DFT results

At the HSE06 hybrid DFT level, CuBe3GaTe5 in P1 shows a computed minimum direct band gap of 2.56 eV.
At the HSEsol level, rhombohedral KSnP in R-3m, #166 shows a computed minimum direct band gap of 1.45 eV, a D_calc of 3.66 g/cm³ and an energy above the convex hull of competing phases of 8 meV/atom.
At the HSE06 hybrid DFT level, triclinic Bi₂Cd₃O₆ in P-1, #2 shows a computed minimum direct band gap of 2.67 eV.
According to HSE06+D3, hexagonal Hg₃AsTe₄I in P6₃mc, #186 has a computed minimum direct band gap of 1.85 eV, a D_calc of 7.76 g/cm³ and an energy above the convex hull of competing phases of 1 meV/atom.
At the HSE06 hybrid DFT level, LiCu3SeS in P21 shows a computed minimum direct band gap of 1.54 eV.
According to HSE06+D3, CaBi2SeS3 in R3m has a computed minimum direct band gap of 1.50 eV, a D_calc of 6.04 g/cm³ and an energy above the convex hull of competing phases of 38 meV/atom.
At the HSE06 hybrid DFT level, rhombohedral TlIrS₂ in R-3m, #166 shows a computed minimum direct band gap of 1.33 eV.
At the HSE06 hybrid DFT level, orthorhombic Cs₂TaO₂N in Cmcm, #63 shows a computed minimum direct band gap of 3.74 eV.
At the r2SCANh level, orthorhombic La₂AlO₃N in Cmcm, #63 (no spin) shows a computed minimum direct band gap of 2.00 eV and a D_calc of 6.72 g/cm³.
At the HSE06 hybrid DFT level, hexagonal KBaAs in P6₃/mmc, #194 shows a computed minimum direct band gap of 1.22 eV.
According to r2SCAN meta-GGA, tetragonal BaSrPdTeO₆ in I-4, #82 has a computed minimum direct band gap of 1.39 eV.
At the HSE06 hybrid DFT level, Cs3Mg2ZnBi3 in Pmmn shows a computed minimum direct band gap of 0.71 eV.
At the r2SCAN+rVV10 level, PbBi2HgTe5 in R3m shows a computed minimum direct band gap of 0.35 eV.
At the r2SCAN+U level, gillespite-type SrCrSi₄O₁₀ shows a computed minimum direct band gap of 3.23 eV.
According to HSE06 hybrid DFT, trigonal Ba₂H₂O in P-3m1, #164 has a computed minimum direct band gap of 3.79 eV.
Experiment gives GeSe0.5S0.5 (alloy, Pnma) a smallest direct gap of 1.38 eV (polarised absorption and photoreflectance). At the HSEsol level, orthorhombic ordered GeSe₀.₅S₀.₅ in Pmc2₁, #26 shows a computed minimum direct band gap of 1.53 eV and a D_calc of 4.99 g/cm³.